YMoN3 (space group #40)
functional: WC
remark: doubtful: it includes the strain energy of another functional's geometry
formation energy: -0.98 eV/atom

BiSeBr (bismuth selenobromide) (space group #11), [010]–[100] shear strain: +3.38%
functional: HSE06+D3
theoretical band gap: 1.93 eV
experiment: unstrained BiSeBr (Pnma): optical gap = 1.54 eV (light polarised E perpendicular to c)

SrCd2PbTeSe3 (space group #6)
functional: PET-OMAD-S (machine-learned potential)
bulk modulus: 40 GPa

NbSn2PtSe8 (space group #10)
functional: HSE06+D3(BJ)
volume: 23.0 Å³/atom

B20 cobalt monosilicide (space group #198), [111] axis strained uniaxially by +1.5%
functional: HSE06
energy relative to the unstrained cell: 2.249 meV/atom
uniaxial stress, positive in tension: 4.271 GPa

Cu3Au-type TiPt3, [111] axis strained uniaxially by +1%
functional: HSE06
theoretical band gap: 0.00 eV

BaSrSc4In2Ga2 (space group #38)
functional: PBEsol
volume: 27.0 Å³/atom

TaVGa2 (space group #38), (001)-plane biaxial strain: -0.8%
functional: MS-PBEl
volume: 15.2 Å³/atom

Ge2Si3C2 (space group #160)
functional: optB86b-vdW
density of states within about 0.4 eV of the Fermi level: 0.146 states/eV per atom

vacancy-ordered double perovskite cesium hafnium bromide (space group #225), in the unit cell of Cs2HfCl6
functional: HSE06
theoretical band gap: 4.36 eV

Sr2OS (space group R-3m)
functional: PBEsol
volume: 21.4 Å³/atom

In2GaN2As (space group #156)
functional: PET-OMAD-S (machine-learned potential)
formation energy: 0.10 eV/atom

AgAu3Sn (space group #8)
functional: PBEsol
bulk modulus: 129 GPa

β-Nb2N (space group P-31m)
functional: r2SCAN
lattice constant a: 5.299 Å
lattice constant c: 4.984 Å
density: 8.213 g/cm³
mean distance to the nearest neighbour: 2.160 Å
experiment: a = 5.267, c = 4.988 Å (β); Nb2N (hexagonal, P63/mmc): density = 8.33 g/cm³

YAg2In (space group #225)
functional: AM05
volume: 20.4 Å³/atom
experiment: volume = 20.66 Å³/atom (diffraction)

HfAuCuAl (space group #216), in the unit cell of HfIrCuAl
functional: HSE06
theoretical band gap: 0.00 eV

AgInTe2 (silver indium telluride) (space group #122)
functional: optB88-vdW
formation energy: -0.17 eV/atom
experiment: formation enthalpy = -123 kJ/mol

CuAlBr4 (space group I-4)
functional: PBEsol0
theoretical smallest direct gap: 4.894 eV
shear modulus (Hill average): 6.84 GPa
Young's modulus (Hill average): 16.36 GPa
elastic constant C11: 14.56 GPa
elastic constant C12: 1.59 GPa
elastic constant C13: 9.03 GPa
experiment: CuAlBr4 (P-42c): optical gap = 4.39 eV (powder, diffuse reflectance onset)

MnSiO3 (manganese metasilicate) (space group #148)
functional: PET-OMat-S (machine-learned potential)
lowest optical phonon at the zone centre (negative if imaginary): 163.1 cm⁻¹

Na2AgAs (space group #63)
functional: PET-OMAD-S+D3(BJ) (machine-learned potential)
mean lattice thermal conductivity at 300 K: 1.864 W/(m K)
mean lattice thermal conductivity at 300 K with a single isotope of each element: 1.866 W/(m K)

Cu2AlBS4 (space group #82), (001)-plane biaxial strain: +1.6%
functional: r2SCAN
energy relative to the unstrained cell: 3.250 meV/atom
mean in-plane stress, positive in tension: 1.967 GPa

SrPtTeO6 (space group #149)
functional: vdW-DF3-opt1
mean electron effective mass: 0.73 m_e

Ba4CaTe5 (space group #139), in the unit cell of Sr4CaTe5
functional: r2SCAN
lowest optical phonon at the zone centre (negative if imaginary): 24.34 cm⁻¹

PtAs2 (space group Pa-3)
functional: HISS+SOC
theoretical band gap: 1.09 eV
experiment: band gap = 0.8 eV (polycrystal, thermal gap, approximate, sintered sample, from 700-1000 K data, resistivity vs temperature)

FeCoNi2 (space group #123)
functional: HSE06
remark: without LO-TO splitting
highest zone-center phonon frequency: 298 cm-1

LuSc3S4F4 (space group #107), (110)-plane biaxial strain: +0.75%
functional: PBEsol
volume: 13.9 Å³/atom

In3Sn (space group #221)
functional: N12-SX
remark: doubtful
density of states within about 0.2 eV of the Fermi level: 0.350 states/eV per atom

Cd3ZnSTe3 (space group #156)
functional: r2SCAN
hole mass (harmonic mean over directions): 0.260 m_e

AgAlS2 (silver aluminum sulfide) (space group #156), (11-20)-plane biaxial strain: -1.6%
functional: PBEsol
energy relative to the unstrained cell: 5.201 meV/atom
mean in-plane stress, positive in tension: -2.895 GPa

Li2CaMgBr4Cl2 (space group #1), [010] axis strained uniaxially by -2%
functional: PET-MAD-S 1.6+D3(BJ) (machine-learned potential)
volume: 23.9 Å³/atom

HfAu4Zn (space group #65)
functional: PBEsol+SOC
density of states within about 0.2 eV of the Fermi level: 0.362 states/eV per atom

BiPSe2I2 (space group #6)
functional: r2SCAN
mean electron effective mass: 0.28 m_e